| compound | space group | system | lab value | theory | remark | calculated minimum direct energy gap [eV] |
|---|---|---|---|---|---|---|
| molybdenum sulfide (MoS2) | - | ultrathin sheet | - | LDA | - | 1.872 |
| cesium sodium aluminum hydride (Cs2NaAlH6) | Fm-3m, No. 225 | - | - | GGA-PBEsol | - | 2.577 |
| ordered Mg0.5Cd0.5Se | R3m, No. 160 | on the lattice of MgZnSe2 | - | HSE06@PBE | - | 2.400 |
| yttrium indium aluminum nitride (YInAlN3) | I4mm, No. 107 | - | - | PBE0 | - | 2.547 |
| calcium magnesium antimonide (CaMg2Sb2) | P-3m1, No. 164 | +0.75% biaxial strain in the (0001) plane | - | HSE06@PBE | - | 1.819 |
| potassium lanthanum tin oxide (KLaSn2O6) | P4/mmm, No. 123 | +1.5% biaxial strain in the (110) plane, other dimensions held | - | PBEsol+D3(BJ) | - | 1.956 |
| ordered GaTe0.5Se0.5 | R3m, No. 160 | -1.5% biaxial strain in the (0001) plane, other dimensions held | GaTe0.5Se0.5 (alloy, monoclinic, C2/m): band gap = 1.8 eV (nanostructure, photoluminescence) | HSE06@PBE | doubtful: the step to a band edge, which was taken from another method's bands, may not hold here | 0.937 |
| WS2 | P63/mmc | +3% biaxial strain in the (0001) plane | unstrained WS2 (P63/mmc): smallest direct gap = 1.98 eV (300 K, A exciton transition energy, exciton binding not added) | LDA+SOC | - | 1.256 |